DFT results

Task: estimate the LDA result for CuPt-ordered InGaSb2 [R3m] (remark: doubtful: it includes the strain energy of another functional's geometry).
Answer: E_form -0.11 eV per atom

Q: What does SevenNet-0 (machine-learned potential) give for Cd₃F₂Br₂Cl₂ [Fmmm]?
A: The E_form is -1.32 eV per atom.

Task: estimate the PBE+D3(BJ) result for In₂GaSe₃ [Cm].
Answer: E_form -0.50 eV per atom

Task: estimate the PBEsol+D3 result for KH₂N [P4₂/ncm] (remark: doubtful: it includes the strain energy of another functional's geometry).
Answer: E_form -0.58 eV per atom
Experimentally, KH2N (P21/m) has a formation enthalpy of -129 kJ/mol (298 K).